Computed values

GFN1-xTB (tight binding) predicts that Si (Pm-3m) (+1% biaxial strain in the (111) plane) has a volume of 17.6 Å³/atom. As measured, unstrained Si (Fd-3m) has a volume of 20.02 Å³/atom (diffraction).
PBEsol gives GeSi3 (P-4m2) (+2.4% biaxial strain in the (100) plane) an energy relative to the unstrained cell of 13.99 meV/atom and a mean in-plane stress, positive in tension of 4.414 GPa.
PBEsol predicts that CdCuGaO3 (P3m1) has an energy of formation of -1.04 eV/atom.
PBEsol predicts that Au2COPb (Amm2) has an energy of formation of 0.44 eV/atom.
MS2 predicts that polar orthorhombic hafnium oxide (Pca2_1) (remark: doubtful: it includes the strain energy of another functional's geometry) has an energy relative to the P21/c structure of 21.90 meV/atom.
GFN1-xTB (tight binding) gives skippenite (Bi2Se2Te) (R-3m) (+0.8% uniaxial strain along [11-20]) an energy relative to the unstrained cell of 0.214 meV/atom and a uniaxial stress, positive in tension of 0.307 GPa.
PBEsol predicts that GePtF6 (R-3m) has a lowest optical phonon at the zone centre (negative if imaginary) of -48.75 cm⁻¹.
PBEsol gives CoNi3Si4 (Pm) (+4.5% biaxial strain in the (010) plane) a density of states within about 0.2 eV of the Fermi level of 0.370 states/eV per atom, an energy relative to the unstrained cell of 15.11 meV/atom and a mean in-plane stress, positive in tension of 4.756 GPa.
r2SCAN+D3(BJ) gives ordered MoS0.25Se0.25Te1.5 (Pm) (+1% uniaxial strain along [010]) a hole mass (harmonic mean over directions) of 1.275 m_e, an energy relative to the unstrained cell of 0.900 meV/atom and a uniaxial stress, positive in tension of 1.298 GPa.
PBE predicts that HfCrTiN3 (P3m1) (remark: not the ground state) has a density of states within about 0.2 eV of the Fermi level of 0.371 states/eV per atom, a spin polarisation near the Fermi level of 1.67 % and a largest spin moment on one atom of 2.067 μB.
r2SCAN predicts that As6Ga7P (R3) has a hole mass (harmonic mean over directions) of 0.137 m_e.
LDA predicts that ordered AlP0.5Sb0.5 (P-4m2) has a volume of 23.9 Å³/atom.
vdW-DF-cx gives K2NiF4-type strontium orthotitanate (+2% uniaxial strain along [100]) a theoretical smallest direct gap of 2.144 eV.
PET-OMat-S (machine-learned potential) gives ordered Mg0.5Zn0.5S0.75Se0.25 (P1) (P1 order with 67% unlike pairs) an energy of formation of -1.07 eV/atom.
PET-MAD-S 1.6 (machine-learned potential) gives LaNi2P2 (I4/mmm) (remark: doubtful: it relaxed to a cell whose proportions differ from the given one's by over 8%) a volume of 15.8 Å³/atom. Experiment gives LaNi2P2 (I4/mmm) a volume of 15.47 Å³/atom (diffraction).
GFN1-xTB (tight binding) gives W2Mo2S7Se (P3m1) (-1% biaxial strain in the (0001) plane) (remark: doubtful: it relaxed to a cell whose proportions differ from the given one's by over 8%) a hole mass (harmonic mean over directions) of 0.888 m_e, an energy relative to the unstrained cell of 2.299 meV/atom and a mean in-plane stress, positive in tension of -2.152 GPa.
PBEsol gives W3MoO12 (I4mm) (+1.5% biaxial strain in the (100) plane) (remark: doubtful) a hole mass (harmonic mean over directions) of 1.829 m_e.
PBEsol gives AlNbO4 (P-4m2) (remark: doubtful) a hole mass (harmonic mean over directions) of 1.022 m_e.
PBEsol predicts that GeO6Si2 (C222) (+2% uniaxial strain along [001]) (remark: doubtful) has a hole mass (harmonic mean over directions) of 2.634 m_e.
PBEsol gives chalcopyrite BeP2Sn a lowest optical phonon at the zone centre (negative if imaginary) of 97.71 cm⁻¹.
SevenNet-0 (machine-learned potential) gives CaHgOS (P6_3mc) (-1.6% biaxial strain in the (0001) plane) an energy relative to the unstrained cell of 3.937 meV/atom and a mean in-plane stress, positive in tension of -1.943 GPa.
PBEsol gives GaNbO4 (gallium niobate) (Cmmm) a bulk modulus of 201 GPa.
MACE-MPA-0 (machine-learned potential) gives AgMnO2 (Cmcm) (+2% biaxial strain in the (001) plane) an energy relative to the unstrained cell of 6.103 meV/atom and a mean in-plane stress, positive in tension of 3.510 GPa.
LDA gives SnMoS2Se2 (P3m1) a density of states within about 0.2 eV of the Fermi level of 0.274 states/eV per atom.
PBEsol gives AsCrP (C2/m) a theoretical band gap of 0.00 eV.
MACE-MPA-0 (machine-learned potential) gives Cs2H6InSc (Fm-3m) a longitudinal speed of sound in a polycrystal of 3.737 km/s, a transverse speed of sound in a polycrystal of 2.277 km/s and an elastic Debye temperature of 279.6 K.
MACE-MPA-0 (machine-learned potential) predicts that C4Li3Ru (Immm) (remark: doubtful: it relaxed to a cell whose proportions differ from the given one's by over 8%) has a bulk modulus of 67 GPa.
revPBE+D3 predicts that ordered Mg0.75Cd0.125Zn0.125O (Cmmm) has an energy of formation of -2.33 eV/atom.
r2SCAN predicts that As2O3 (arsenic trioxide) (P-3m1) has a mean electron mass of 0.32 m_e.
PBEsol gives MnO3Zn (R32) (+3% biaxial strain in the (0001) plane, other dimensions held) a net moment of 0.00 μB/atom.
HSE06@PBE gives NbOCl3 (P42/mnm) (at 4.5 GPa) a theoretical band gap of 3.84 eV.
vdW-DF-C09 gives Sr3VO4 (Pm-3m) a volume of 15.2 Å³/atom.